First-principles data

ZrTi3Si4 (Pmm2) by DFT (PBE) => formation energy from the elements -0.52 eV per atom
Ba2TiRuO6 (P4/mmm), in the Sr2TiRuO6 lattice by DFT (r2SCAN) => DOS near EF (about ±0.2 eV) 0.358 states/eV per atom
Li2TaNbO6 (P4/m) by PET-OMat-S (machine-learned potential) => minimum optical phonon frequency ω_min at the Γ point (imaginary modes negative) -197.2 cm^-1
Ge5SiN8 (Pm), +2% biaxial strain in the (100) plane, other dimensions held by DFT (PBEsol) => computed smallest direct gap 2.075 eV
Ti3SnSe8, free-standing 2D crystal by HSEsol (remark: doubtful: the run may have ended in a false, metastable or unconverged electronic or spin state) => computed smallest direct gap 0.204 eV
Ti3Mo3C2N4 (P-3m1) by vdW-DF-C09 => DOS near EF (about ±0.4 eV) 0.457 states/eV per atom
SrCaTiMnO6 (Pmmm), (001)-plane biaxial strain: +1.5%, cell clamped out of plane by RPBE => magnetic moment per atom 0.30 μ_B/atom
Ge4STe3 (Pm), +2.25% (001) biaxial strain by rev-vdW-DF2 => d_max from Ge to its first coordination shell 3.318 angstrom, εzz (z normal to the (001) plane) -0.143 %
NbZr2O6 (I4/mmm), +1.2% biaxial strain in the (110) plane by DFT (PBEsol) => εzz (z normal to the (110) plane) -0.608 %
oxygen-deficient perovskite Ca2Mn2O5 by PBE+U => magnetic moment per atom 0.89 μ_B/atom
PdNi3Ge2Si2 (Pm) by SevenNet-l3i5 (machine-learned potential) => minimum optical phonon frequency ω_min at the Γ point (imaginary modes negative) 90.86 cm^-1
SrZrO3 (R3m) by DFT (PBEsol) (remark: doubtful: it includes the strain energy of another functional's geometry) => energy per atom referenced to the Pm-3m structure -4.10 meV atom⁻¹
HgZnS2 (P6_3mc) by PBE0@PBE => computed smallest direct gap 2.056 eV
LiCoZr2F11 (C2/m) by PBE+U => magnetic moment per atom 0.20 μ_B/atom
Ga5BAs6 (P3m1) by DFT (r2SCAN) => mean atomic volume 21.3 Å³/atom
BaHfInSi2 (Cmmm), in the BaHfInGe2 lattice by DFT (PBEsol) => computed band gap Eg 0.00 eV
Ge2SSe (R-3m) by DFT (PBE) => mean atomic volume 21.3 Å³/atom
Pb4Sb2O (I4/mmm) by SevenNet-l3i5 (machine-learned potential) => mean atomic volume 29.3 Å³/atom
Hf3ZrO8 (P1) by DFT-LDA => hole eff. mass (directional harmonic avg.) 1.855 m₀
SiGeO4 (P2_1), +3% (001) biaxial strain by RPBE => computed smallest direct gap 4.336 eV
alpha-Si3N4 (P31c), (0001)-plane biaxial strain: +3%, cell clamped out of plane by DFT-LDA => E(ε) − E(0) 30.78 meV atom⁻¹, mean in-plane stress σ∥ (positive = tensile) 15.02 GPa
Nb3Ru2Al7 (Fmmm), -1.5% biaxial strain in the (100) plane by DFT (r2SCAN) => d_max from Al to its first coordination shell 2.821 angstrom, εzz (z normal to the (100) plane) 1.060 %
Sn2Ge5Si5 (P3m1) by revTPSS (remark: doubtful: it includes the strain energy of another functional's geometry) => formation energy from the elements 0.09 eV per atom
AuAg3In (R3m), -0.75% (0001) biaxial strain by DFT (r2SCAN) => computed band gap Eg 0.00 eV
BaSrTi2O6 (R3m), -3% (0001) biaxial strain by DFT (PBE) => mean atomic volume 12.3 Å³/atom
HfNbGe4 (F222), -1.5% (001) biaxial strain by DFT (PBE) => DOS near EF (about ±0.2 eV) 0.308 states/eV per atom, E(ε) − E(0) 5.838 meV atom⁻¹, mean in-plane stress σ∥ (positive = tensile) -3.746 GPa
A15 Cr3Si by DFT (PBE) => mean atomic volume 11.5 Å³/atom [experimental value: volume 11.81 Å³/atom (diffraction)]
InGa5N6 (Cm), +0.5% biaxial strain in the (001) plane by DFT (PBEsol) => lattice constant a 12.04 angstrom, b-axis length 3.249 angstrom, lattice constant c 7.678 angstrom, crystallographic density Dx 6.276 g/cm^3, mean nearest-neighbour distance 1.958 angstrom, minimum first-shell distance around N 1.918 angstrom
PtTe2, free-standing 2D crystal by revPBE => E_vac − E_VBM 4.72 eV
LiCrS2 (C2/m) by DFT (PBEsol) => formation energy from the elements -1.03 eV per atom
Zn4SSe2Te (I-4) by Stillinger-Weber (force field) => bulk modulus 76 GPa
GeSb2S4 (I-4m2) by DFT (PBEsol) => formation energy from the elements -0.22 eV per atom